Calculated properties

We ran GGA-PBEsol on Zr3N (R-3c) (-2.25% biaxial strain in the (0001) plane) and found that its (0001) out-of-plane strain is 1.963 %. We ran GGA-PBEsol on B2 ScAg (Pm-3m) and found that its mean atomic volume is 19.4 Å3/atom. Experimentally, ScAg (Pm-3m) has a volume of 19.86 Å³/atom (diffraction). When fcc Ni is calculated with r²SCAN, the total density of states (TDOS) at EF is 1.248 states/eV per atom, the ⟨vF⟩ is 3.586 10⁵ m/s, the spin polarization near the Fermi level is -76.94 % and the largest on-site spin moment is 0.721 Bohr magnetons. Measurements on it find an ordered moment of 0.62 μB (for Ni, neutron scattering). When Tl2InGaSe4 (I-42m) is calculated with HSE06@PBE, the calculated direct gap Eg,dir is 1.157 eV. When Pd3PtAl3Ge (R3) (-0.8% biaxial strain in the (0001) plane) is calculated with GGA-PBEsol, the mean atomic volume is 14.3 Å3/atom. When ScGaAl2O6 (R3) is calculated with GGA-PBE, the bulk modulus K is 202 GPa. We ran GGA-PBEsol on cubic Sr2NiWO6 (-2.4% biaxial strain in the (111) plane, other dimensions held) (remark: doubtful) and found that its electron band mass is 0.63 m_0. We ran GGA-PBEsol on fcc Pd (remark: doubtful) and found that its bulk modulus K is 207 GPa. Experiment gives Pd (Fm-3m) a bulk modulus of 190.9 GPa (fcc).